Computed values

[DFT (r2SCAN)] orthorhombic TiOF [Pmn2₁, no. 31]: volume = 11.6 Å³ per atom
[r²SCAN+rVV10] rhombohedral KLuS₂ [R3̄m, no. 166]: volume = 24.3 Å³ per atom [experimental value: volume 24.61 Å³/atom (301 K, diffraction)]
[r²SCAN+rVV10] triclinic BaSbO₂(OH)₃ [P1, no. 1]: volume = 10.6 Å³ per atom
[DFT-PBEsol] aragonite-type LaBO₃: volume = 12.1 Å³ per atom [experimental value: volume 12.39 Å³/atom (296 K, diffraction)]
[DFT (r2SCAN)] LiBe(SO4)F [Cc]: volume = 11.6 Å³ per atom
[DFT-PBE] tetragonal Lu₂Pt₂Sn [P4₂/mnm, no. 136]: volume = 21.3 Å³ per atom
[r²SCAN+rVV10] tetragonal Ni₅Be₃Bi₂ [P4/nmm, no. 129]: volume = 13.7 Å³ per atom
[r²SCAN+U] La2ZnCoO6 [R-3]: volume = 11.6 Å³ per atom
[r²SCAN+rVV10] orthorhombic TlMnCrO₄ [Pmmn, no. 59]: volume = 13.4 Å³ per atom
[DFT-PBE] monoclinic Pb₃V₂O₈ [C2, no. 5]: volume = 16.3 Å³ per atom [experimental value: Pb3V2O8 (R-3m): volume 16.27 Å³/atom (diffraction)]
[DFT (r2SCAN)] orthorhombic CuMnTe₂ [Pca2₁, no. 29]: volume = 27.8 Å³ per atom
[DFT (r2SCAN)] hexagonal Na₃Mn₂Sn₂ [P6/mmm, no. 191]: volume = 39.8 Å³ per atom
[DFT (r2SCAN)] K3Fe2O4 [Fddd]: volume = 15.7 Å³ per atom [experimental value: volume 16.22 Å³/atom (diffraction)]
[DFT-PBE] Cu2SnS3 [Cc]: volume = 20.6 Å³ per atom [experimental value: volume 20.06 Å³/atom (293 K, diffraction)]
[DFT-PBE] orthorhombic SrCu₂GeS₄ [Ama2, no. 40]: volume = 21.3 Å³ per atom [experimental value: SrCu2GeS4 (P32): volume 20.81 Å³/atom (diffraction)]
[hybrid DFT (HSE06)] cubic Cs₂KScF₆ [Fm3̄m, no. 225]: volume = 19.9 Å³ per atom
[DFT (r2SCAN)] cubic LiMgIrSn [F4̄3m, no. 216]: volume = 16.2 Å³ per atom
[DFT (r2SCAN)] monoclinic Ti₂Si₂O₇ [C2/m, no. 12]: volume = 11.0 Å³ per atom
[r²SCAN+rVV10] monoclinic ScCrN₂ [C2/m, no. 12]: volume = 10.0 Å³ per atom
[r²SCAN+rVV10] hexagonal RbBaBi [P6̄2m, no. 189]: volume = 46.1 Å³ per atom
[r²SCAN+D4] orthorhombic Bi₂O₃ [Pnma, no. 62]: volume = 16.7 Å³ per atom [experimental value: Bi2O3 (P-421c): volume 16.88 Å³/atom (diffraction)]
[DFT (r2SCAN)] tetragonal SrNi₂GeP [P4/nmm, no. 129]: volume = 16.9 Å³ per atom
[DFT-PBE] orthorhombic KLa(CO₃)₂ [Pmc2₁, no. 26]: volume = 14.8 Å³ per atom
[DFT-PBE] orthorhombic NaCoH₄ [Cmcm, no. 63]: volume = 8.1 Å³ per atom
[hybrid DFT (HSE06)] hexagonal BaBe₂O₃ [P6/mmm, no. 191]: volume = 13.6 Å³ per atom
[r²SCAN+U] monoclinic Cs₂NaNiF₆ [C2/m, no. 12]: volume = 16.6 Å³ per atom
[DFT (r2SCAN)] cubic ZrCu₄Zn [F4̄3m, no. 216]: volume = 13.6 Å³ per atom
[r²SCAN+U] Y3Mn2As2F7 [Imm2]: volume = 16.5 Å³ per atom
[vdW-DF-cx] trigonal LiPt₂Se₃ [P3̄m1, no. 164]: volume = 20.2 Å³ per atom
[r²SCAN+U] tetragonal LiFeI₄ [P4̄2c, no. 112]: volume = 40.9 Å³ per atom
[DFT (r2SCAN)] cubic ScCo₂In [Fm3̄m, no. 225]: volume = 15.4 Å³ per atom
[DFT (r2SCAN)] monoclinic SrBiF₇ [P2₁, no. 4]: volume = 17.2 Å³ per atom